DFT results

ordered Ga0.5Al0.5P0.5Sb0.5 (P3m1) was studied in PBEsol, where its volume equals 24.5 Å³/atom.
WMo3S4Se4 (P3m1) (-1.2% biaxial strain in the (0001) plane) was studied in PET-OMat-S+D3(BJ) (machine-learned potential), where its volume equals 18.3 Å³/atom.
low quartz (SiO2) was studied in Vashishta (force field), where its volume equals 12.6 Å³/atom. In the lab, it shows a volume of 12.56 Å³/atom (diffraction).
Within MACE-MPA-0 (machine-learned potential), HfZr2VN4 (P4mm) is found to have a volume of 11.5 Å³/atom.
Within WC, ordered InAs0.5Sb0.5 (P3m1) is found to have a volume of 31.9 Å³/atom.
Within PBEsol, MnFeCo6 (P4/mmm) (+0.8% equibiaxial strain in (110)) (remark: doubtful) is found to have a volume of 10.5 Å³/atom.
Within rev-vdW-DF2, wurtzite SnC (P63mc) is found to have a volume of 16.2 Å³/atom.
Within PBEsol, fluorite-type LaH2 (uniaxially strained by +0.75% along [001]) is found to have a volume of 14.6 Å³/atom. Measurements on unstrained LaH2 (Fm-3m) find a volume of 15.09 Å³/atom (diffraction).
WMoTe4 (P-6m2) was studied in LDA, where its volume equals 23.8 Å³/atom.
MnFe2Co2 (Fmmm) (-2% equibiaxial strain in (001)) was studied in PBE, where its volume equals 10.9 Å³/atom.
Within PBE, RuFe2Pd (P4/mmm) (remark: doubtful) is found to have a volume of 13.6 Å³/atom.
ordered Sn1.5Ge0.5SiN4 (Pm) (+3% equibiaxial strain in (001)) was studied in PBEsol, where its volume equals 13.9 Å³/atom.
Within r2SCAN, La3Rh2 (R-3) is found to have a volume of 26.5 Å³/atom.
LaMnO3 (Pnma) (-0.8% biaxial strain in the (001) plane) was studied in r2SCAN, where its volume equals 11.9 Å³/atom. Measurements on unstrained LaMnO3 (Pnma) find a volume of 12.12 Å³/atom (diffraction).
Within PBE+U, CaNiV2O7 (Pmmn) is found to have a volume of 13.1 Å³/atom.
Within PBEsol, ordered SnPtS3.5Se0.5 (Cm) is found to have a volume of 22.7 Å³/atom.
NbWTe4 (P-6m2) was studied in rVV10, where its volume equals 27.3 Å³/atom.
Within MACE-MPA-0 (machine-learned potential), PbSi2Ge3 (Cm) is found to have a volume of 24.6 Å³/atom.
VZn3 (Pm-3m) (-3% equibiaxial strain in (001)) was studied in LDA, where its volume equals 12.5 Å³/atom. Measurements on unstrained VZn3 (Pm-3m) find a volume of 14.24 Å³/atom (diffraction).
Within MACE-MPA-0+D3(BJ) (machine-learned potential), brookite (TiO2) is found to have a volume of 10.9 Å³/atom. In the lab, it shows a volume of 10.72 Å³/atom (diffraction).
Within PBEsol, BeTeO4 (I-4) is found to have a volume of 15.0 Å³/atom.
Within PET-MAD-S 1.6 (machine-learned potential), Li3Pb (Fm-3m) is found to have a volume of 18.4 Å³/atom. Measurements on Li3Pb (Fm-3m) find a volume of 18.69 Å³/atom (diffraction).
Within PBE, 4H-Ge (P63/mmc) is found to have a volume of 24.0 Å³/atom. When Ge (Fd-3m) is measured, the volume is 22.64 Å³/atom (298 K, diffraction).
Within PBE, ordered In0.75Ga0.25Sb (Cm) (-1% equibiaxial strain in (001)) is found to have a volume of 34.5 Å³/atom.
Within SevenNet-l3i5 (machine-learned potential), RbNiCl3 (P63/mmc) (-1.5% biaxial strain in the (0001) plane) is found to have a volume of 25.2 Å³/atom. When unstrained RbNiCl3 (P63/mmc) is measured, the volume is 24.74 Å³/atom (diffraction).
Within PET-OMAD-S (machine-learned potential), Hg3Sn (C2/m) is found to have a volume of 24.7 Å³/atom.
Sc2Se3 (R-3m) was studied in PBE+D3(BJ), where its volume equals 23.3 Å³/atom.
Al2AsSb (P3m1) (-1% uniaxial strain along [1-100]) was studied in PBE+D3, where its volume equals 26.6 Å³/atom.
ZrTa2Mo (P2/m) (at 10 GPa) was studied in EAM (force field), where its volume equals 17.4 Å³/atom.
Within PBE, PbSi5N8 (Pm) is found to have a volume of 11.6 Å³/atom.
Within PET-OMat-S+D3(BJ) (machine-learned potential), elpasolite Cs2LiYCl6 (under 1.5 GPa pressure) is found to have a volume of 26.8 Å³/atom. Measurements on Cs2LiYCl6 (Fm-3m) at ambient pressure find a volume of 28.82 Å³/atom (diffraction).
HfGeSi2O8 (Immm) was studied in SevenNet-0 (machine-learned potential), where its volume equals 9.7 Å³/atom.